Calculations on Pd (Fd-3m) with CHGNet 0.3.0 (machine-learned potential) yield a wavenumber of the lowest-lying optical phonon at the Brillouin zone centre (negative if imaginary) of -67.82 cm⁻¹.

Calculations on Ba₂YNbO₆ (Fm-3m, no. 225) with DFT (PBEsol) yield a calculated smallest valence-to-conduction band gap at the same k-point of 3.035 eV. In the lab, it shows a band gap of 3.8 eV (powder, diffuse reflectance).

Calculations on WMoS3Se (P3m1) with MACE-MPA-0+D3(BJ) (machine-learned potential) yield an average volume per atom of 18.4 A^3/atom.

With DFT (PBE), we obtain for Zr2HfSiO8 (Cmmm) (on the lattice of Zr2TiSiO8) a mean nearest-neighbour (NN) spacing of 1.906 Å and a mean Hf-site bond distance (CN = 6) of 2.073 Å.

Calculations on hexagonal GeSb₄Te₇ (P-3m1, no. 164) with rev-vdW-DF2 yield an average volume per atom of 31.7 A^3/atom.

With revPBE+D3(BJ), we obtain for AlBNP (P-6m2, no. 187) (+2% biaxial strain in the (0001) plane, other dimensions held) a calculated smallest valence-to-conduction band gap at the same k-point of 0.435 eV.

Calculations on FeAgSi₂ (Pmn2₁, no. 31) (at 6 GPa) with DFT (PBEsol) yield a cell length a of 3.105 Å, a b lattice parameter of 5.558 Å, a c-axis length of 6.150 Å, a crystal density of 6.881 g cm⁻³, a mean nearest-neighbour (NN) spacing of 2.325 Å and a mean Fe-site bond distance (CN = 9) of 2.542 Å.

Calculations on In3Al2BAs6 (Cm) with AM05 (remark: doubtful: the gap is so narrow that the bands may be crossed or inverted) yield a calculated bandgap of 0.11 eV.

With DFT (PBEsol), we obtain for rock-salt ZnO (Fm-3m, no. 225) an average volume per atom of 9.8 A^3/atom. In experiments on ZnO (P63mc), the volume is 11.80 Å³/atom (diffraction).

Calculations on Fe₄CoNi₃ (I4/mmm, no. 139) with SevenNet-0 (machine-learned potential) yield a Voigt–Reuss–Hill shear modulus of 50.59 GPa, a Young's modulus E in the Hill approximation of 135.9 GPa, a C11 of 239.0 GPa, a C12 of 68.77 GPa, a C13 of 126.2 GPa and a C33 of 182.9 GPa.

With DFT (PBEsol), we obtain for ferberite (FeWO₄) (P2/c, no. 13) (spins alternating (001) planes) a crystal density of 7.832 g cm⁻³ and a mean nearest-neighbour (NN) spacing of 1.894 Å. Experiment gives FeWO4 (ferberite, P2/c) a density of 7.5 g/cm³ (specific gravity).

Calculations on beta-tridymite SiO₂ (P6₃/mmc, no. 194) with revPBE+D3(BJ) (remark: doubtful) yield a reciprocal of the direction-averaged inverse hole effective mass of 1.458 mₑ.

With DFT (PBE), we obtain for YIn₂BN₄ (I4/mmm, no. 139) (remark: without LO-TO splitting) a maximum zone-center phonon frequency (no LO-TO splitting) of 945 cm⁻¹.

With DFT (PBE), we obtain for Sc₂O₃ (C2/m, no. 12) (remark: doubtful: it includes the strain energy of another functional's geometry) an energy per atom referenced to the Pna21 structure of -6.66 meV per atom.

Calculations on Ti₃SiS₈ (C2/m, no. 12) with SevenNet-0 (machine-learned potential) yield a wavenumber of the lowest-lying optical phonon at the Brillouin zone centre (negative if imaginary) of -164.8 cm⁻¹.

With DFT (PBE), we obtain for Bi3AlO6 (R3) (+3% biaxial strain in the (0001) plane) a strain along the (0001) plane normal of -3.087 %.

Calculations on TiReGe (P-62m, no. 189) (+2% uniaxial strain along [11-20], other dimensions held) with r2SCAN meta-GGA yield a mean nearest-neighbour (NN) spacing of 2.566 Å, a minimum first-shell coordination distance d_min of Re of 2.472 Å and a longest Re–neighbour distance in the first coordination sphere of 2.603 Å.

With DFT (PBEsol), we obtain for Ba₂CuSe₃ (P-6, no. 174) (at 4.5 GPa) an average volume per atom of 33.3 A^3/atom.

With MACE-MPA-0 (machine-learned potential), we obtain for ZnCo₂Se₄ (Fd-3m, no. 227) a bulk modulus K of 87 GPa.

Calculations on Ga₂TeSe (P-3m1, no. 164) with DFT-LDA (remark: doubtful: the gap is so narrow that the bands may be inverted) yield a CBM effective mass of 0.05 mₑ.

Calculations on CuI-V (-1% uniaxial strain along [110]) with PET-OMAD-S+D3(BJ) (machine-learned potential) yield an average volume per atom of 23.1 A^3/atom. When unstrained CuI (F-43m) is measured, the volume is 29.08 Å³/atom (diffraction).

Calculations on Hg₂Ga₂SSe₃ (P3m1, no. 156) with PBE+D4 (remark: doubtful: it includes the strain energy of another functional's geometry) yield a formation energy from the elements of -0.17 eV atom⁻¹.

With HSE06 hybrid DFT, we obtain for LaScAl₂O₆ (R32, no. 155) a calculated bandgap of 5.53 eV.

Calculations on Co₄FePt₃ (I4/mmm, no. 139) (+1% biaxial strain in the (001) plane) with DFT (PBEsol) yield an average volume per atom of 12.6 A^3/atom.